[PET-OMAD-S (machine-learned potential)] Ga4P3Sb (space group R3m) (remark: without LO-TO splitting): highest optical phonon frequency at Γ = 360 cm⁻¹
[r²SCAN] Mo2SSe3, 2D sheet: computed direct band gap = 1.700 eV
[GGA-PBE] Co4MnC2P (space group I4/mcm): volume = 9.3 A^3/atom
[GW (G0W0@PBE)] Li2AgAlN2 (space group Pmn21), under 12 GPa (remark: doubtful: the step to a band edge, which was taken from another method's bands, may not hold here): computed bandgap energy = 0.76 eV
[GGA-PBE] YInN2 (space group R-3m): reciprocal of the direction-averaged inverse hole effective mass = 0.642 m_0, VRH shear modulus G = 76.38 GPa, Hill-averaged Young's modulus = 197.1 GPa, elastic modulus C11 = 301.9 GPa, elastic modulus C12 = 99.17 GPa
[PBEsol+SOC] HfZrCN (space group R3m), in the unit cell of HfTaCN: average DOS within approximately ±0.2 eV of the Fermi level = 0.225 states/eV per atom, Fermi-surface average of v_F = 8.865 10⁵ m/s
[GGA-PBE] K2MnPI (space group Ima2), +3% biaxial strain in the (100) plane, other dimensions held (remark: not the ground state; doubtful: the gap is so narrow that the bands may be inverted): electron effective mass = 0.90 m_0
[PBE+U] Mg3NiP2O9 (space group C2/m): lattice parameter a = 10.06 angstrom, unit cell dimension b = 8.133 angstrom, c lattice constant = 9.720 angstrom, angle between the a and c axes of the conventional cell = 121.0 degrees
[GGA-PBE] Ba4BiAs (space group Cmcm), +2.25% biaxial strain in the (100) plane, other dimensions held: ⟨d_NN⟩ = 3.555 angstrom, minimum first-shell coordination distance d_min of Ba = 3.492 angstrom, longest Ba bond length in the first coordination shell = 4.450 angstrom
[GGA-PBEsol] C15 CaAl2, under 1 GPa: average DOS within approximately ±0.2 eV of the Fermi level = 0.451 states/eV per atom, melting temperature = 1515 K [expt.: CaAl2 (Fd-3m) at ambient pressure: melting point = 1352 K]
[GGA-PBE] ZrHfO4 (space group P-4m2), +2.4% uniaxial strain along [110]: volume = 11.6 A^3/atom
[GGA-PBEsol] magnesium silicon nitride (MgSiN2) (space group R-3m): volume = 8.4 A^3/atom
[rev-vdW-DF2] HfNbSe2Te2 (space group P3m1): ΔH_f = -0.79 eV atom⁻¹
[r2SCAN+D3(BJ)] Mg3H4Se5 (space group P-3m1): computed direct band gap = 3.149 eV
[GW (G0W0@PBE)] hexagonal dilithium peroxide: computed bandgap energy = 5.32 eV [expt.: optical gap = 3.0 eV (powder, 295 K, UV/Vis diffuse reflectance)]
[GGA-PBEsol] WMo3N4 (space group C2/m), (100) in-plane biaxial strain of -1.2%: volume = 9.7 A^3/atom